DFT results

1. potassium hexahydridosilicate (Fm-3m): PET-MAD-S 1.6 (machine-learned potential) ΔH<sub>f</sub> -0.2 eV per atom
2. FeCo<sub>2</sub>Al (P4/mmm): RPA@PBEsol (remark: doubtful: it includes the strain energy of another functional's geometry) ΔH<sub>f</sub> -0.3 eV per atom; vs lab value: FeCo2Al (alloy, Pm-3m): formation enthalpy -90 kJ/mol (298 K, high-temperature direct synthesis calorimetry)
3. Cs<sub>4</sub>KCuO<sub>2</sub>Te (P4/mmm): r²SCAN ΔH<sub>f</sub> -1.2 eV per atom
4. Nb7Ru (Im-3m): rMS-RPBEl ΔH<sub>f</sub> -0.1 eV per atom
5. Hf3AuCu2Zn3 (P-62m): optB88-vdW (remark: doubtful: it includes the strain energy of another functional's geometry) ΔH<sub>f</sub> -0.3 eV per atom
6. LaSc<sub>3</sub>As<sub>4</sub>Se<sub>4</sub> (Pm): PBEsol (remark: doubtful: it includes the strain energy of another functional's geometry) ΔH<sub>f</sub> -1.3 eV per atom
7. SrAgTeF (P4/nmm): SevenNet-l3i5 (machine-learned potential) ΔH<sub>f</sub> -2.0 eV per atom
8. ZrSn2PtS8 (P3m1): rev-vdW-DF2 ΔH<sub>f</sub> -0.8 eV per atom
9. Ca<sub>2</sub>Cu<sub>2</sub>Zn (Immm): MACE-MPA-0 (machine-learned potential) ΔH<sub>f</sub> -0.2 eV per atom
10. AgCu<sub>3</sub>Se<sub>2</sub> (C2/m): LDA (remark: doubtful: it includes the strain energy of another functional's geometry) ΔH<sub>f</sub> 0.0 eV per atom
11. HfTaNb<sub>2</sub>S<sub>8</sub> (C2/m): r²SCAN (remark: doubtful: it includes the strain energy of another functional's geometry) ΔH<sub>f</sub> -1.3 eV per atom
12. In<sub>3</sub>As<sub>2</sub>Sb (Immm): r²SCAN ΔH<sub>f</sub> -0.1 eV per atom